First-principles data

| compound | space group | case | observed | method | remark | result |
|---|---|---|---|---|---|---|
| tantalum niobium cobalt phosphide TaNb3Co4P4 | Pm | +4.5% shear strain between [100] and [001] | - | GGA-PBEsol | - | energy relative to the unstrained cell 10.70 meV/atom; shear stress 6.184 GPa |
| Mo3Cr2 intermetallic | P4/mmm | - | - | r²SCAN | - | volume 14 Å³ per atom |
| AlSiO3 | P-31m | -2% uniaxial strain along [1-100] | - | HSE06 | - | calculated band gap 6.8 eV |
| ordered Hg0.2Zn0.8Te | R3m | +2% uniaxial strain along [0001] | - | r²SCAN | - | volume 30 Å³ per atom |
| B1 YN | - | -1.6% biaxial strain in the (110) plane | unstrained YN (Fm-3m): volume 14.50 Å³/atom (diffraction) | GGA-PBEsol | - | volume 14 Å³ per atom |
| yttrium palladium selenide YPd5Se | P4/mmm | - | - | AM05 | - | density of states within about 0.2 eV of the Fermi level 0.478 states/eV per atom |
| calcium copper oxide CaCuO2 | Pmmn | - | CaCuO2 (P4/mmm): ordered moment 0.51 μB (for Cu) | MS0 | doubtful: the run may have ended in a false, metastable or unconverged electronic or spin state | density of states within about 0.2 eV of the Fermi level 0.938 states/eV per atom; largest spin moment on one atom 0.000 μB |
| C6H9N3S2 | P21 | +3% biaxial strain in the (001) plane, other dimensions held | - | rVV10 | - | mean distance to the nearest neighbour 1.186 Å; shortest distance from C to its first shell of neighbours 1.084 Å; longest distance from C to its first shell of neighbours 1.696 Å |
| C5H5NO | P41212 | at 6 GPa | - | r2SCAN+D3(BJ) | doubtful | electron effective mass 2.04 electron masses |
| calcium titanium lead oxide CaTiPb2O6 | P4mm | +1.5% biaxial strain in the (001) plane, other dimensions held | - | LDA | - | calculated band gap 0.3 eV |
| lithium sulfide LiS | P63/mmc | - | - | GGA-PBEsol | - | electron effective mass 0.52 electron masses |
| hafnium niobium aluminum carbide HfNb2AlC2 | P63/mmc | - | - | PET-OMAD-S (machine-learned potential) | - | formation energy -0.7 eV per atom |
| ordered W0.75Mo0.25O3 | Pmm2 | at 8 GPa | - | HSE06@PBE | - | calculated band gap 2.0 eV |
| BaSr4Sc | Amm2 | - | - | r2SCAN+SOC | doubtful: it includes the strain energy of another functional's geometry | formation energy 0.2 eV per atom |
| LiAgAlInS4 | I-4 | - | - | SG4 | - | electron effective mass 0.26 electron masses |
| Sr2TeI2 | R-3m | - | - | LDA | - | elastic constant C13 16.01 GPa; elastic constant C33 31.42 GPa; elastic constant C44 11.88 GPa; Poisson's ratio (Hill average) 0.287 |